Calculated properties

formula; symmetry; case; experiment; theory; remark; computed smallest direct gap [eV]
Nowotny–Juza LiZnP; -; under uniaxial strain of -1% in the [001] direction; -; GW (G0W0@PBEsol); -; 2.371
CaF₂; Fm3̄m, #225; (001) plane strained biaxially by -2%; unstrained CaF2 (fluorite, Fm-3m): smallest direct gap 11.7 eV (single crystal, Γ15-Γ1 interband transition, above exciton peak, reflection spectra); HSE; -; 9.846
BeMgZnTe₃; P3m1, #156; -; -; GGA-PBE; -; 1.744
double perovskite Ba₂ZnWO₆; -; -; -; HSE06@PBE; -; 4.937
zinc blende AlP; -; (001) plane strained biaxially by +2.4%; unstrained AlP (F-43m): smallest direct gap 3.62 eV (experimental value from Madelung's handbook); GW (G0W0@PBE); -; 3.845
anatase (TiO₂); -; external pressure of 2.5 GPa; TiO2 (anatase, I41/amd) at ambient pressure: smallest direct gap 3.98 eV (experiment quoted from earlier work); LDA; -; 2.392
TiMoN₂; Imm2, #44; (001) plane strained biaxially by -2.4%; -; HSE; doubtful: the step to a band edge, which was taken from another method's bands, may not hold here; 0.485
rock salt SrTe; Fm3̄m, #225; external pressure of 0.5 GPa; SrTe (Fm-3m) at ambient pressure: smallest direct gap 3.6 eV (optical spectroscopy); GGA-PBE; -; 2.497